{"formula": "InSnAsSe", "sg": "P3m1", "xc": "r2SCAN+rVV10", "crystallographic density Dx [g/cm3]": 5.43, "energy relative to competing phases [meV per atom]": 87, "E_coh per atom [eV per atom]": 3.30}
{"formula": "Co3Fe3Mn2", "sg": "#47", "xc": "r2SCAN", "bulk modulus [GPa]": 162}
{"formula": "Hg2TeF5", "sg": "#8", "case": "wavelength: 633, thickness: 10", "xc": "r2SCAN", "minimum plasma energy over polarizations [eV]": 0.03, "ωp,mid/ωp,max (principal values)": 0.73, "photon-energy span of the optically clear window above the lowest-lying plasmon mode [eV]": 3.04, "reflectance (633 nm) [%]": 32, "plasmonic FOM (−Re ε/Im ε) at 633 nm": 0.00, "CIELAB lightness": 60}
{"formula": "Sc3AsSe2", "sg": "C2/c", "xc": "r2SCAN", "formation energy per atom [eV per atom]": -1.78}
{"formula": "(101)-oriented AgCuLi3NaSb2 surface", "sg": "#25", "xc": "r2SCAN+rVV10", "surface energy [J/m²]": 0.58}
{"formula": "Pt2SeI2", "sg": "I41/amd", "xc": "r2SCAN", "remark": "with spin-orbit coupling", "energy relative to competing phases [meV per atom]": 54}
{"formula": "Pd2SeI2", "sg": "#141", "xc": "r2SCAN", "mean atomic volume [Å3/atom]": 34.8}
{"formula": "ZnCo2Se4", "sg": "C2/m", "xc": "r2SCAN+rVV10", "phonon mean free path at 50% cumulative lattice thermal conductivity at 300 K (BTE, r2SCAN) [nm]": 7.8, "four-phonon contribution to the total scattering rate of heat-carrying phonons at 300 K (BTE, r2SCAN) [%]": 12.0}
{"formula": "NbZr3Sc4N8", "sg": "#166", "xc": "r2SCAN", "crystallographic density Dx [g/cm3]": 5.94, "E_coh per atom [eV per atom]": 6.87, "DOS at the Fermi level [per eV per atom]": 0.271}
{"formula": "Sb2S5", "sg": "#4", "xc": "r2SCAN+rVV10", "mean atomic volume [Å3/atom]": 27.9}
{"formula": "PbMoNb6Zr2", "sg": "#123", "xc": "r2SCAN", "crystallographic density Dx [g/cm3]": 8.86, "energy relative to competing phases [meV per atom]": 84, "E_coh per atom [eV per atom]": 5.87, "DOS at the Fermi level [per eV per atom]": 0.94}
{"formula": "Nb6Si5", "sg": "Ibam", "xc": "r2SCAN", "shear elastic modulus [GPa]": 116, "elastic modulus [GPa]": 290}
{"formula": "YGaTe2", "sg": "R-3m", "xc": "r2SCAN+rVV10", "net spin moment [μB/atom]": 0.00}
{"formula": "TlLaSe2", "sg": "Fd-3m", "xc": "r2SCAN+rVV10", "bulk modulus [GPa]": 43}
{"formula": "PbZr6Te", "sg": "#200", "xc": "r2SCAN+rVV10", "net spin moment [μB/atom]": 0.00}
{"formula": "SiC", "sg": "Pbca", "xc": "r2SCAN", "mean atomic volume [Å3/atom]": 10.5, "lab value": "SiC (R3m): volume = 10.36 Å³/atom (diffraction)"}